Simulation summary

RbCdCl3 (Pnma) by HSE06 -> calculated energy gap 5.12 eV
HfSi2O6 (C2/c) by DD-RSH-CAM with spin-orbit coupling -> calculated energy gap 9.84 eV
GaTaF6 (Fm-3m) by HSE06 -> calculated energy gap 5.34 eV
Sc6NpO12 (R-3) by HSE06 -> calculated energy gap 4.02 eV
BeO (Pm-3n) by DD-RSH-CAM -> calculated energy gap 9.62 eV; vs expt.: BeO (P63mc): band gap = 10.6 eV
Pu2Cu7 (R-3m) by r2SCAN -> calculated energy gap 0.00 eV
low quartz (SiO2) by DD-RSH-CAM -> calculated energy gap 10.86 eV; vs expt.: band gap = 9.0 eV (quartz, approximate)
Sr2Mg(BO3)2 (C2/m) by HSE06 -> calculated energy gap 6.52 eV; vs expt.: optical gap = 7.21 eV (single crystal, UV cut-off edge in transmission)
La2W2O9 (P-1) by HSE06 -> calculated energy gap 4.63 eV
B1 InAs by HSE06 -> calculated energy gap 0.00 eV; vs expt.: InAs (phase not stated): band gap = 0.36 eV (300 K, thermal band gap)
Bi6MoO12 (R-3) by HSE06 -> calculated energy gap 2.61 eV
Zn8Ge3Si4CP16 (I-4) by r2SCANh -> calculated energy gap 1.64 eV
LaB3O6 (C2/c) by r2SCAN -> calculated energy gap 5.44 eV
MgTe2O5 (Pbcn) by G0W0 with spin-orbit coupling -> calculated energy gap 4.04 eV
Zn2TeO5 (C2/c) by HSE06+D3 -> calculated energy gap 3.37 eV
AgMg2GaSe4 (I-42m) by HSE06 -> calculated energy gap 2.48 eV
Mg2CdSe3 (C2/m) by HSE06 -> calculated energy gap 1.67 eV
Pd14Ru2CTe16 (Amm2), non-spin-polarized by r2SCAN -> calculated energy gap 0.00 eV
thortveitite-type Sc2Ge2O7 (C2/m) by HSEsol -> calculated energy gap 6.42 eV
Rb2Zn3GeAs4 (C222) by r2SCAN -> calculated energy gap 0.00 eV
Ca3CoScO6 (R-3c) by HSE06 -> calculated energy gap 4.64 eV
Ga2TeS (P3m1) by an optimally tuned hybrid with spin-orbit coupling -> calculated energy gap 1.79 eV
Ag32Zr8TeSe31 (Cm) by HSEsol -> calculated energy gap 1.81 eV
YCuSb2 (P4/nmm) by r2SCAN -> calculated energy gap 0.00 eV
perovskite CaHfO3 by G0W0 with spin-orbit coupling -> calculated energy gap 6.81 eV
CeNiRu2B2 (Cmmm) by r2SCAN -> calculated energy gap 0.00 eV
GeTe (Cmc2_1) by r2SCAN+rVV10 -> calculated energy gap 0.39 eV; vs expt.: GeTe (R3m): optical gap = 0.5 eV
BaErCuS3 (Cmcm) by HSE06 (remark: 4f levels left out) -> calculated energy gap 2.12 eV
AgZn6InTe8 (P-42m) by r2SCAN+rVV10 -> calculated energy gap 1.20 eV
TbFeO3 (Pnma) by HSE06 (remark: 4f levels left out) -> calculated energy gap 3.63 eV
Mn5Si (C2/m) by r2SCAN -> calculated energy gap 0.00 eV
ErAlGeO5 (Pbam) by HSE06 (remark: 4f levels left out) -> calculated energy gap 5.85 eV